First-principles data

| Compound | Symmetry | Functional | Bulk modulus [GPa] | measured |
|---|---|---|---|---|
| La2TiCuAs2O2 | P-4m2, No. 115 | r2SCAN | 85 | - |
| L12 Mn3Ge | Pm-3m | r2SCAN | 84 | Mn3Ge (hexagonal, P63/mmc): bulk modulus 66 GPa (resonant ultrasound spectroscopy) |